First-principles data

Formula & Symmetry & System & Method & Remark & Result & experimental value \\
\hline
ZrNb3N4 & Pm-3m & - & RPA@r²SCAN & - & energy of formation -1.25 eV/atom & - \\
Be4CdTe5 & No. 119 & uniaxially strained by +0.8% along [001] & r2SCAN meta-GGA & without LO-TO splitting & top optical phonon 511 cm-1 & - \\
La2Pd2Sn & No. 71 & - & HSE06 hybrid DFT & - & volume 24.4 Å³/atom & - \\
SrRu2GeAs & No. 107 & (001) plane strained biaxially by +3%, remaining dimensions unchanged & DFT (PBEsol) & - & calculated band gap 0.00 eV & - \\
Mg2NbN3 & No. 15 & - & DFT (PBEsol) & without LO-TO splitting & top optical phonon 780 cm-1 & - \\
Ti3Ag & No. 223 & -3% equibiaxial strain in (001) & EAM (force field) & - & volume 17.6 Å³/atom & unstrained Ti3Ag (P4/mmm): volume 17.31 Å³/atom (diffraction) \\
Al2PBi & No. 122 & - & DFT (PBEsol) & - & energy of formation -0.19 eV/atom & - \\
TiTa2VC3 & No. 160 & - & r2SCAN meta-GGA & - & volume 11.5 Å³/atom & - \\
RbTlInNbTe4 & No. 23 & - & DFT-LDA & doubtful: it includes the strain energy of another functional's geometry & energy of formation -0.34 eV/atom & - \\
MgSiO3 & No. 155 & at a pressure of 8 GPa & PET-OMAD-S (machine-learned potential) & - & volume 8.4 Å³/atom & MgSiO3 (Pbca) at ambient pressure: volume 10.39 Å³/atom (diffraction) \\
Ba2TiMnSe6 & P-3m1 & +0.75% biaxial strain in the (0001) plane & HSE06 hybrid DFT & not the ground state & density of states within about 0.2 eV of the Fermi level 0.113 states/eV per atom; spin polarisation near the Fermi level 87.05 %; largest spin moment on one atom 3.700 μB; energy relative to the unstrained cell 0.662 meV/atom; mean in-plane stress, positive in tension 0.622 GPa & - \\
MgScInGa & No. 47 & - & r²SCAN+D3(BJ)-ATM & - & density of states within about 0.2 eV of the Fermi level 0.290 states/eV per atom; mean Fermi velocity 8.039 10⁵ m/s; Drude plasma energy (mean over directions) 5.216 eV; resistivity times mean free path, ρλ (mean over directions) 15.90 10⁻¹⁶ Ω m² & - \\
FeTaF6 & Fm-3m & -1% uniaxial strain along [001] & r2SCAN meta-GGA & doubtful: the run may have ended in a false, metastable or unconverged electronic or spin state & lowest optical phonon at the zone centre (negative if imaginary) -905.5 cm⁻¹ & - \\
Fe5Ge & Cmmm & - & r2SCAN meta-GGA & without LO-TO splitting & top optical phonon 303 cm-1 & - \\
MoIr5 & No. 65 & at a pressure of 8 GPa & r2SCAN meta-GGA & without LO-TO splitting & top optical phonon 239 cm-1 & - \\
ordered In0.5Ga0.5SeI & No. 8 & - & rVV10 & without LO-TO splitting & top optical phonon 238 cm-1 & - \\
CuAg2Ni3O6 & No. 12 & - & r2SCAN meta-GGA & - & density of states within about 0.4 eV of the Fermi level 0.222 states/eV per atom; spin polarisation near the Fermi level 56.77 %; largest spin moment on one atom 1.532 μB & - \\
ordered Cs0.2Rb0.4K0.4H & No. 12 & - & DFT (PBEsol) & - & bulk modulus 12 GPa & - \\
ordered YIn0.5Al0.5 & No. 38 & - & r2SCAN meta-GGA & - & energy of formation -0.55 eV/atom & - \\
ScBrI2 & No. 11 & - & r²SCAN+D3(BJ) & - & hole mass (harmonic mean over directions) 0.531 m_e & - \\
CaAlGa3O7 & No. 1 & uniaxially strained by +2% along [010] & DFT (PBEsol) & doubtful: the cell isn't fully relaxed; without LO-TO splitting & top optical phonon 852 cm-1 & - \\
L12-ordered CrPt3 & - & +1.5% equibiaxial strain in (001) & LAK & - & volume 15.6 Å³/atom & unstrained CrPt3 (Pm-3m): volume 14.52 Å³/atom (diffraction) \\
Zr3HfCN3 & Amm2 & - & DFT (PBEsol) & without LO-TO splitting & top optical phonon 619 cm-1 & - \\
ordered Si0.25Ge0.75S2 & No. 121 & - & HSE06+D3(BJ) & - & calculated band gap 2.30 eV & - \\